First-principles data

r²SCAN+D4 run on TaNbSe (P4/nmm) finished: V/N = 19.0 Å³ per atom
hybrid DFT (HSE06) run on Pb2InNbO6 (Imm2) finished: V/N = 14.3 Å³ per atom
r²SCAN+rVV10 run on orthorhombic BiGaCs2H2 (Imm2, #44) finished: V/N = 28.1 Å³ per atom
DFT (PBEsol) run on CaPdAlSi (Cmcm) finished: V/N = 19.0 Å³ per atom
optB86b-vdW run on rhombohedral Ca2BrF2 (R-3m, #166) finished: V/N = 21.3 Å³ per atom
r²SCAN+rVV10 run on Li3BN2 (P42/mnm) finished: V/N = 9.2 Å³ per atom; vs measured: volume = 9.45 Å³/atom (diffraction)
DFT (r2SCAN) run on tetragonal ZnRe2Ti5 (P4/mmm, #123) finished: V/N = 15.8 Å³ per atom
DFT (r2SCAN) run on CaSn2N2 (P-3m1) finished: V/N = 18.4 Å³ per atom
rev-vdW-DF2 run on 2H beta-gallium selenide finished: V/N = 25.1 Å³ per atom; vs measured: volume = 24.24 Å³/atom (diffraction)
r²SCAN+rVV10 run on fluorite-type platinum dialuminide finished: V/N = 17.0 Å³ per atom; vs measured: volume = 17.20 Å³/atom (diffraction)
hybrid DFT (HSE06) run on orthorhombic Ca3AsN finished: V/N = 21.4 Å³ per atom; vs measured: volume = 21.54 Å³/atom (diffraction)
DFT (r2SCAN) run on rhombohedral In7Nb2C (R-3m, #166) finished: V/N = 22.0 Å³ per atom
DFT (r2SCAN) run on tetragonal Cu6LaP2 (P4/mmm, #123) finished: V/N = 14.6 Å³ per atom
hybrid DFT (HSE06) run on orthorhombic Ca6SiN2Se (Imm2, #44) finished: V/N = 21.7 Å³ per atom
DFT (r2SCAN) run on triclinic Mo2KS4 (P-1, #2) finished: V/N = 21.4 Å³ per atom
DFT (r2SCAN) run on tetragonal ScDyOS2 (P4/nmm, #129) finished: V/N = 18.6 Å³ per atom